Computed values

formula & symmetry & case & lab value & theory & mean atomic volume [Å³/atom] \\
\hline
kesterite SnZnCuAgSe₄ & - & - & - & r²SCAN+rVV10 & 24 \\
2H-silicon carbide & - & NM calculation & SiC (P63mc): volume = 10.34 Å³/atom (diffraction) & r²SCAN & 10 \\
cubic HgAuLu₂ & Fm3̄m & - & - & r²SCAN & 23 \\
orthorhombic VSi & Cmcm & - & - & r²SCAN & 13 \\
trigonal Tm₄Li₃Te₈ & P3̄m1 & - & - & r²SCAN+rVV10 & 29 \\
monoclinic Pt₄SrP₆ & C2/c & - & - & r²SCAN+rVV10 & 17 \\
rhombohedral Gd₂SBr₂ & R3̄m & - & - & r²SCAN+rVV10 & 27 \\
tetragonal LaSbOTe₂ & P4/nmm & - & - & optB86b-vdW & 28 \\